Calculated properties

formula & symmetry & method & result & lab value \\
\hline
Li$_2$AgAsS$_4$ & I$\bar{4}$2m, No. 121 & AFQMC on the volume (with the RPA's size correction) & AFQMC bulk modulus 39.6 GPa; volume from auxiliary-field quantum Monte Carlo 20.49 Å^3/atom; relative change in cell volume on going from DFT to auxiliary-field QMC -1.6 % & - \\
LiAg$_3$O$_2$ & Ibam, No. 72 & AFQMC on the volume (with the RPA's size correction) & AFQMC bulk modulus 75 GPa; volume from auxiliary-field quantum Monte Carlo 14.17 Å^3/atom; relative change in cell volume on going from DFT to auxiliary-field QMC 1.4 % & volume 14.10 Å³/atom (diffraction) \\
CaB$_2$C$_2$ & I4/mcm, No. 140 & AFQMC on the volume (with the RPA's size correction) & AFQMC bulk modulus 110.1 GPa; volume from auxiliary-field quantum Monte Carlo 10.61 Å^3/atom; relative change in cell volume on going from DFT to auxiliary-field QMC 0.5 % & - \\
barium hexafluorostannate & R-3, rhombohedral & AFQMC on the volume (with the RPA's size correction) & AFQMC bulk modulus 50 GPa; volume from auxiliary-field quantum Monte Carlo 14.40 Å^3/atom; relative change in cell volume on going from DFT to auxiliary-field QMC 1.4 % & - \\
Bi(SO$_4$)F & C2/m, No. 12 & AFQMC on the volume (with the RPA's size correction and r2SCAN's curve) & AFQMC bulk modulus 73.1 GPa; volume from auxiliary-field quantum Monte Carlo 14.48 Å^3/atom & - \\
chalcopyrite ZnSiAs2 & I-42d & AFQMC on the volume (with the RPA's size correction) & AFQMC bulk modulus 78.6 GPa; volume from auxiliary-field quantum Monte Carlo 21.48 Å^3/atom; relative change in cell volume on going from DFT to auxiliary-field QMC 0.1 % & - \\
BaNb2O3(PO4)2 & R-3m & AFQMC on the volume (with the RPA's size correction) & AFQMC bulk modulus 81.2 GPa; volume from auxiliary-field quantum Monte Carlo 14.55 Å^3/atom; relative change in cell volume on going from DFT to auxiliary-field QMC -1.2 % & - \\
K$_2$AlH$_4$F & P4/mmm, No. 123 & AFQMC on the volume (with the RPA's size correction and r2SCAN's curve) & AFQMC bulk modulus 21.8 GPa; volume from auxiliary-field quantum Monte Carlo 15.63 Å^3/atom & - \\
ZnGeO$_3$ ilmenite & - & AFQMC on the volume (with the RPA's size correction) & AFQMC bulk modulus 180.2 GPa; volume from auxiliary-field quantum Monte Carlo 9.88 Å^3/atom; relative change in cell volume on going from DFT to auxiliary-field QMC 0.2 % & - \\
cubic perovskite RbCaF$_3$ & - & AFQMC on the volume (with the RPA's size correction) & AFQMC bulk modulus 58.3 GPa; volume from auxiliary-field quantum Monte Carlo 17.65 Å^3/atom; relative change in cell volume on going from DFT to auxiliary-field QMC 0.2 % & bulk modulus 50.33 GPa (cubic perovskite, 298 K, adiabatic, from single-crystal elastic constants, ultrasonic pulse), volume 17.56 Å³/atom (diffraction) \\
2H delafossite AgAlO$_2$ & - & AFQMC on the volume (with the RPA's size correction) & AFQMC bulk modulus 167.3 GPa; volume from auxiliary-field quantum Monte Carlo 11.12 Å^3/atom; relative change in cell volume on going from DFT to auxiliary-field QMC 1.0 % & volume 11.09 Å³/atom (diffraction) \\
BeAl$_2$SiN$_4$ & I$\bar{4}$2m, No. 121 & AFQMC on the volume (with the RPA's size correction) & AFQMC bulk modulus 212 GPa; volume from auxiliary-field quantum Monte Carlo 9.48 Å^3/atom; relative change in cell volume on going from DFT to auxiliary-field QMC 0.9 % & - \\